compound & symmetry & system & theory & remark & result & measured \\
\hline
W$_{2}$MoS$_{5}$Se & Cm, no. 8 & - & PET-MAD-S 1.6+D3(BJ) (machine-learned potential) & without LO-TO splitting & top optical phonon 428 cm-1 & - \\
InGaP$_{2}$ & P3m1, no. 156 & - & DFT-PBE & - & lowest optical phonon at the zone centre (negative if imaginary) 61.98 cm⁻¹ & - \\
In8P7As & Cm & -3% biaxial strain in the (010) plane & DFT-r2SCAN & - & mean electron mass 0.08 m_e & - \\
InBNSb & R3m, no. 160 & - & PBE+D3 & - & density of states within about 0.2 eV of the Fermi level 0.128 states/eV per atom & - \\
Al$_{4}$SbAs$_{3}$ & P$\bar{4}$3m, no. 215 & -1.5% uniaxial strain along [001] & DFT-PBE & - & volume 25.0 Å³/atom & - \\
Fe$_{8}$Co$_{5}$Ni$_{3}$ & P2/m, no. 10 & +1.6% biaxial strain in the (001) plane, other dimensions held & DFT-PBE & - & mean distance to the nearest neighbour 2.481 Å; shortest distance from Co to its first shell of neighbours 2.479 Å; longest distance from Co to its first shell of neighbours 3.118 Å & - \\
tetrataenite (NiFe) & - & +0.8% uniaxial strain along [001] & EAM (force field) & - & energy relative to the unstrained cell 0.152 meV/atom; uniaxial stress, positive in tension 0.576 GPa & - \\
Ag$_{2}$GaAlS$_{4}$ & Fmm2, no. 42 & - & DFT-PBEsol & doubtful: it includes the strain energy of another functional's geometry & energy relative to the I-4 order 31.49 meV/atom & - \\
diamond (carbon) & - & - & DFT-PBEsol & - & calculated smallest direct gap 5.580 eV & smallest direct gap 7.4 eV (diamond, 298 K) \\
TaSbO$_{5}$ & I4mm, no. 107 & at 6 GPa & DFT-PBE & - & volume 18.1 Å³/atom & - \\
ThCo$_{2}$Ge$_{2}$ & P4/nmm, no. 129 & - & SevenNet-0 (machine-learned potential) & - & elastic constant C44 32.91 GPa; Poisson's ratio (Hill average) 0.410; longitudinal speed of sound in a polycrystal 4.227 km/s; transverse speed of sound in a polycrystal 1.654 km/s; elastic Debye temperature 218.4 K & - \\
scandium aluminate & Cm, no. 8 & +1.5% biaxial strain in the (100) plane & SCAN & - & calculated smallest direct gap 4.962 eV & - \\
YIn2GaO6 & P-6m2 & - & DFT-PBE & - & calculated smallest direct gap 1.514 eV & - \\
InGa$_{2}$N$_{3}$ & C222$_{1}$, no. 20 & - & RPBE & doubtful: it includes the strain energy of another functional's geometry & energy of formation -0.22 eV/atom & - \\
TaWS$_{3}$Se & P3m1, no. 156 & +1% biaxial strain in the (0001) plane & LAK & - & density of states within about 0.2 eV of the Fermi level 0.389 states/eV per atom & - \\
Si$_{11}$GeN$_{16}$ & P1, no. 1 & +2% uniaxial strain along [001] & GFN1-xTB (tight binding) & - & calculated smallest direct gap 4.130 eV & - \\
NaLiS$_{2}$ & P3m1, no. 156 & - & DFT-r2SCAN & - & calculated smallest direct gap 1.529 eV & - \\
Cs$_{2}$AuMnCl$_{6}$ & P$\bar{3}$m1, no. 164 & at 8 GPa & DFT-PBE & - & net moment 0.40 μB/atom & - \\
Cd$_{3}$SeTe$_{2}$ & P3m1, no. 156 & - & rev-vdW-DF2 & doubtful: it includes the strain energy of another functional's geometry & energy of formation -0.43 eV/atom & - \\
Ga2PAs & P3m1 & at 1.5 GPa & CHGNet 0.3.0 (machine-learned potential) & - & lowest optical phonon at the zone centre (negative if imaginary) 58.67 cm⁻¹ & - \\
Ni$_{2}$InSn & Fm$\bar{3}$m, no. 225 & -2% biaxial strain in the (001) plane & DFT-PBE & - & volume 15.7 Å³/atom & - \\
ilmenite-type cobalt(II) titanate & - & - & PBE+U & - & largest spin moment on one atom 2.710 μB & ordered moment 3.08 μB (ilmenite, for Co, 1.5 K, neutron powder diffraction) \\
SrScSn$_{2}$Si$_{2}$ & Amm2, no. 38 & -0.5% biaxial strain in the (001) plane & DFT-PBEsol & - & calculated band gap 0.00 eV & - \\
paraelectric lithium niobate & R$\bar{3}$c, no. 167 & - & DFT (LDA) & doubtful: it includes the strain energy of another functional's geometry & energy of formation -2.90 eV/atom & LiNbO3 (hexagonal, R3c): formation enthalpy -1365.2 kJ/mol (298 K) \\
In$_{2}$GaAlN$_{4}$ & Pm, no. 6 & - & GLLB-SC & - & mean electron mass 0.15 m_e & - \\
rock-salt thallium(I) bromide & - & -1.2% uniaxial strain along [001] & DFT-PBEsol & - & volume 35.0 Å³/atom & unstrained TlBr (Pm-3m): volume 31.52 Å³/atom (diffraction) \\
Zr$_{4}$Al$_{2}$CN & P$\bar{3}$m1, no. 164 & -1.5% uniaxial strain along [11-20] & DFT-PBEsol & - & density of states within about 0.2 eV of the Fermi level 0.368 states/eV per atom; energy relative to the unstrained cell 2.936 meV/atom; uniaxial stress, positive in tension -3.636 GPa & - \\
EuAgNiP$_{2}$ & I$\bar{4}$m2, no. 119 & - & DFT-PBEsol & doubtful & density of states within about 0.2 eV of the Fermi level 0.606 states/eV per atom; spin polarisation near the Fermi level 60.75 % & - \\
W$_{2}$SSe$_{2}$Te & Cm, no. 8 & - & rev-vdW-DF2 & - & volume 21.3 Å³/atom & - \\
TaNbW$_{2}$Si$_{8}$ & Cmmm, no. 65 & Cmmm order with 50% unlike pairs & PET-OMAD-S (machine-learned potential) & - & bulk modulus 190 GPa & - \\
TiWSn$_{4}$ & Fdd2, no. 43 & +1.5% biaxial strain in the (001) plane & DFT-PBEsol & - & lattice constant a 5.626 Å; lattice constant b 9.699 Å; lattice constant c 18.66 Å; density 9.216 g/cm³; mean distance to the nearest neighbour 2.830 Å; shortest distance from W to its first shell of neighbours 2.804 Å & - \\
sodium iron trifluoride & Cmcm, no. 63 & - & DFT-PBE & - & volume 12.3 Å³/atom & volume 11.95 Å³/atom (300 K, diffraction) \\